ordered Rb0.5Na0.5VO3 [P-1, #2] / DFT-r2SCAN / enthalpy of formation -2.5 eV per atom
Ba3VO6B [P21/c, #14] / r2SCAN+U / enthalpy of formation -2.9 eV per atom
TaOF3 [P21, #4] / r2SCAN+rVV10 / enthalpy of formation -3.4 eV per atom
BaNi2As2O8 [R-3, #148] / DFT-PBE / enthalpy of formation -1.4 eV per atom
Ag2NaF6 [P1, #1] / DFT-HSE06 / enthalpy of formation -1.5 eV per atom
alpha-GaGeTe / DFT-r2SCAN / enthalpy of formation -0.3 eV per atom
Fe4MnLi3O8 [P1, #1] / r2SCAN+U / enthalpy of formation -1.8 eV per atom
FePdF5 [P-1] / DFT-r2SCAN / enthalpy of formation -2.1 eV per atom
CrN [P63mc, #186], NSP calculation / DFT-PBE / enthalpy of formation -0.5 eV per atom [experiment: CrN (Fm-3m): formation enthalpy = -121 kJ/mol (298 K)]
Sn2IF3 [Cmcm, #63] / DFT-HSE06 / enthalpy of formation -1.8 eV per atom
Bi4La3Li3 [I-43d, #220] / DFT-PBE / enthalpy of formation -0.7 eV per atom
Tl4CsI5 [P4/mmm, #123] / rev-vdW-DF2 / enthalpy of formation -0.8 eV per atom
Li2Sr4Mg6N7 [P3m1] / r2SCAN+rVV10 / enthalpy of formation -0.8 eV per atom
CoRh [Pmma] / DFT-PBEsol / enthalpy of formation 0.0 eV per atom
OsHf5Sb2 [I4/mcm, #140] / DFT-PBE / enthalpy of formation -0.5 eV per atom
Fe2Mn4Si3 [Amm2, #38] / DFT-r2SCAN / enthalpy of formation -0.3 eV per atom
MgCl2 [Pnma, #62] / DFT-PBE / enthalpy of formation -1.9 eV per atom [experiment: MgCl2 (R-3m): formation enthalpy = -641.7 kJ/mol (298 K, reviewed thermochemical data)]
W2Tl3Br9 [Cm, #8] / r2SCAN+rVV10 / enthalpy of formation -0.7 eV per atom
anti-Ruddlesden–Popper Ca4As2O [I4/mmm] / DFT-r2SCAN / enthalpy of formation -2.0 eV per atom
LiTa2W2B5 [P-1] / DFT-PBE / enthalpy of formation -0.5 eV per atom
CoCsCl3 [P63/mmc, #194] / DFT-PBE / enthalpy of formation -1.2 eV per atom
AlSc3O6 [R3, #146] / r2SCANh / enthalpy of formation -3.7 eV per atom
LaRh2B3 [P6/mmm] / DFT-r2SCAN / enthalpy of formation 0.0 eV per atom
Co2P3O10 [P21] / r2SCAN+U / enthalpy of formation -2.1 eV per atom
hexagonal TiB2 / DFT-r2SCAN / enthalpy of formation -1.1 eV per atom [experiment: formation enthalpy = -323.8 kJ/mol (298 K)]
Ti2RuRh [Fm-3m] / DFT-r2SCAN / enthalpy of formation -0.8 eV per atom
ZnTl2F4 [I4/mmm, #139] / DFT-r2SCAN / enthalpy of formation -2.2 eV per atom
K3SbSe3 [R3m, #160] / DFT-HSE06 / enthalpy of formation -1.0 eV per atom
KH2PO4 [Fdd2, #43] / DFT-r2SCAN / enthalpy of formation -2.0 eV per atom [experiment: KH2PO4 (I-42d): formation enthalpy = -362.7 kcal/mol (298 K)]
TiRbCl4 [Cmc21, #36] / r2SCAN+U+rVV10 / enthalpy of formation -2.0 eV per atom
Na4NiO4 [P-1] / DFT-r2SCAN / enthalpy of formation -1.4 eV per atom
Be5Ni4ThSi4 [I4/mcm, #140] / DFT-r2SCAN / enthalpy of formation -0.5 eV per atom